Task: estimate the HSE06 result for Hg₂Zn₃S₄Se (space group Cm, No. 8).
Answer: calculated largest gap near EF 1.637 eV and calculated E_LUMO − E_HOMO 1.637 eV

Task: estimate the r²SCANh result for Fe_P in chalcopyrite-type CuPN₂ (1 in 8).
Answer: calculated largest gap near EF 1.358 eV, calculated E_LUMO − E_HOMO 0.000 eV, total spin moment per cell 3 Bohr magnetons and maximum atom-resolved spin moment 3.592 Bohr magnetons

Task: estimate the HSE06 result for Al_Si in CuGaSiO₄ (space group I2₁2₁2₁, No. 24) (1 in 4).
Answer: calculated largest gap near EF 1.324 eV, total spin moment per cell 1 Bohr magnetons and maximum atom-resolved spin moment 0.319 Bohr magnetons

Q: What does TASK give for Va_Sn⁰ in SnSCNF (space group Pnma, No. 62) (40-atom cell)?
A: The calculated largest gap near EF is 3.239 eV and the calculated E_LUMO − E_HOMO is 0.168 eV.

Q: What does LDA give for In_Mg (site 1 of 3) in Mg₃Cd₂HgTe₆ (magnesium cadmium mercury telluride) (space group Cm, No. 8) (1 in 9)?
A: The calculated largest gap near EF is 0.690 eV and the calculated E_LUMO − E_HOMO is 0.000 eV.

Task: estimate the PBEsol result for N substituting for O (site 3 of 4) in Be2La2O5 (space group C2/c) (1 in 20).
Answer: calculated largest gap near EF 3.308 eV and calculated E_LUMO − E_HOMO 0.283 eV

Q: What does r2SCAN give for Hf_W in WAlO₄ (tungsten aluminum oxide) (space group C2/m, No. 12) (1 in 8)?
A: The calculated largest gap near EF is 1.302 eV and the calculated E_LUMO − E_HOMO is 1.302 eV.

Q: What does HSE06 give for Oᵢ⁰ in WMo₃Se₆Te₂ (space group Imm2, No. 44) (24-atom cell)?
A: The calculated largest gap near EF is 1.085 eV and the calculated E_LUMO − E_HOMO is 1.085 eV.

Q: What does HSE06 give for CdZn₂O₃ (cadmium zinc oxide) (space group Pm, No. 6)?
A: The calculated largest gap near EF is 1.719 eV and the calculated E_LUMO − E_HOMO is 1.719 eV.

Task: estimate the HSE06 result for a neutral P interstitial in Al8PAs7 (space group R3) (64-atom cell).
Answer: calculated largest gap near EF 0.722 eV, calculated E_LUMO − E_HOMO 0.722 eV, total spin moment per cell 1 Bohr magnetons and maximum atom-resolved spin moment 0.194 Bohr magnetons

Task: estimate the GW (G0W0 from r²SCAN) result for Si substituting for C in SrCO3 (space group Imm2) (1 in 8).
Answer: calculated largest gap near EF 6.116 eV and calculated E_LUMO − E_HOMO 6.116 eV

Task: estimate the HSE06 result for Ba4Te2PS7 (space group P1) (close pair).
Answer: calculated largest gap near EF 1.717 eV and calculated E_LUMO − E_HOMO 1.717 eV

Task: estimate the BEEF-vdW result for Seᵢ⁰ in PbCd₅S₃Se₃ (space group Cm, No. 8) (36-atom cell).
Answer: calculated largest gap near EF 0.907 eV and calculated E_LUMO − E_HOMO 0.907 eV

Task: estimate the HSE06 result for a substitutional rubidium impurity at the lithium site (3-fold site) in anticotunnite Li<sub>2</sub>O (1/32 substitution).
Answer: calculated largest gap near EF 6.478 eV and calculated E_LUMO − E_HOMO 6.478 eV
Experiment gives undoped Li2O (Fm-3m) a band gap of 8.0 eV (single crystal).

Task: estimate the DD-PBE0 result for Br_O (3-fold site) in M-yttrium tantalate (1 in 16).
Answer: calculated largest gap near EF 3.252 eV, calculated E_LUMO − E_HOMO 1.990 eV and total spin moment per cell 1 Bohr magnetons
As measured, undoped YTaO4 (C2/c) has an optical gap of 5.0 eV (single crystal, absorption edge from Tauc plots of polarized transmittance).

Task: estimate the HSE06 result for Ca6Si2O (space group P21/c).
Answer: calculated largest gap near EF 0.774 eV and calculated E_LUMO − E_HOMO 0.774 eV

Task: estimate the SCAN0 result for hexagonal Ga2S3 (space group P61).
Answer: calculated largest gap near EF 3.884 eV and calculated E_LUMO − E_HOMO 3.884 eV
Measurements on Ga2S3 (α) find a band gap of 3.42 eV (77 K, transmission and reflectivity).

Q: What does HSE06 give for Cl_S in HgZn₃S₄ (mercury zinc sulfide) (space group P4̄3m, No. 215) (6.25% Cl)?
A: The calculated largest gap near EF is 2.231 eV and the calculated E_LUMO − E_HOMO is 0.000 eV.

Task: estimate the HSE06 result for Br substituting for S (site 3 of 3) in Ag2PbGeS4 (space group Ama2) (4.17% Br).
Answer: calculated largest gap near EF 1.563 eV and calculated E_LUMO − E_HOMO 0.000 eV
In experiments on undoped Ag2PbGeS4 (Ama2), the band gap is 1.82 eV (absorption onset).

Q: What does HSE06 give for In_Sn in SnGe₅Si₂ (space group I4̄, No. 82) (12.5% In) (remark: doubtful: the k-mesh, or the interpolation on it, may be too coarse)?
A: The calculated largest gap near EF is 0.719 eV.

Q: What does r²SCAN50 give for In_Sr in strontium peroxide (space group Cmcm, No. 63) (1 in 12)?
A: The calculated largest gap near EF is 4.401 eV, the calculated E_LUMO − E_HOMO is 4.401 eV, the total spin moment per cell is 1 Bohr magnetons and the maximum atom-resolved spin moment is 0.528 Bohr magnetons.

Q: What does HSEsol give for Se_Te in a sheet of ZrTeHI (1 in 9)?
A: The calculated largest gap near EF is 2.309 eV and the calculated E_LUMO − E_HOMO is 2.309 eV.

Task: estimate the WC result for AgSnAsTe₃ (space group P2₁/m, No. 11).
Answer: calculated largest gap near EF 0.316 eV and calculated E_LUMO − E_HOMO 0.316 eV

Task: estimate the HISS result for an ultrathin sheet of TaGaOCl₄.
Answer: calculated largest gap near EF 3.363 eV and calculated E_LUMO − E_HOMO 3.363 eV

Task: estimate the HSE06 result for Pt_Zn (site 1 of 2) in 4H-zinc sulfide (1 in 16).
Answer: calculated largest gap near EF 1.106 eV, calculated E_LUMO − E_HOMO 0.000 eV and maximum atom-resolved spin moment 0.973 Bohr magnetons
Experimentally, undoped ZnS (4H, P63mc) has a band gap of 3.85 eV.

Task: estimate the LDA result for ScAg3As2O7N (space group Cm) (far pair) (remark: doubtful).
Answer: calculated largest gap near EF 0.837 eV

Q: What does r2SCAN give for Mg₃ZnO₄ (magnesium zinc oxide) (space group R3m, No. 160)?
A: The calculated largest gap near EF is 3.195 eV and the calculated E_LUMO − E_HOMO is 3.195 eV.

Q: What does B1WC give for Sb_P⁰ (site 1 of 3) in In₄P₃Sb (space group P1, No. 1) (32-atom cell)?
A: The calculated largest gap near EF is 0.594 eV and the calculated E_LUMO − E_HOMO is 0.594 eV.

Task: estimate the HSE06 result for Zn_Cu in MgCu₂SnSe₄ (magnesium copper tin selenide) (space group Pmn2₁, No. 31) (1 in 8) (remark: doubtful).
Answer: calculated largest gap near EF 0.925 eV

Q: What does DD-RSH-CAM give for Sb_Bi (site 3 of 3) in Bi₃InS₆ (bismuth indium sulfide) (space group Cm, No. 8) (1 in 9)?
A: The calculated largest gap near EF is 1.423 eV and the calculated E_LUMO − E_HOMO is 1.423 eV.

Task: estimate the RS-DDH result for KH₃O₂ (space group P2₁/c, No. 14).
Answer: calculated largest gap near EF 8.568 eV and calculated E_LUMO − E_HOMO 8.568 eV

Q: What does M06-SX give for Pb_Sr in strontium orthostannate (space group Cmce, No. 64) (1 in 8)?
A: The calculated largest gap near EF is 4.533 eV and the calculated E_LUMO − E_HOMO is 4.533 eV.
Experiment gives undoped Sr2SnO4 (Cmce) an optical gap of 4.6 eV (roughly, at an unstated temperature, by optical absorption).